Calculated properties

crystal & space group & theory & calculated E_g [eV] & measured \\
\hline
Ca2NF & R-3m & HSE & 3.10 & - \\
Hg2SiS4 & I-4 & HSE & 2.24 & - \\
cubic BaSnO3 & - & r²SCAN & 1.56 & band gap 2.95 eV (cubic perovskite, single crystal, optical transmission) \\
Ag2CdSiS4 & I-42m & DD-r2SCANH with spin-orbit coupling & 2.50 & Ag2CdSiS4 (Pmn21): band gap 2.56 eV (powder, diffuse reflectance) \\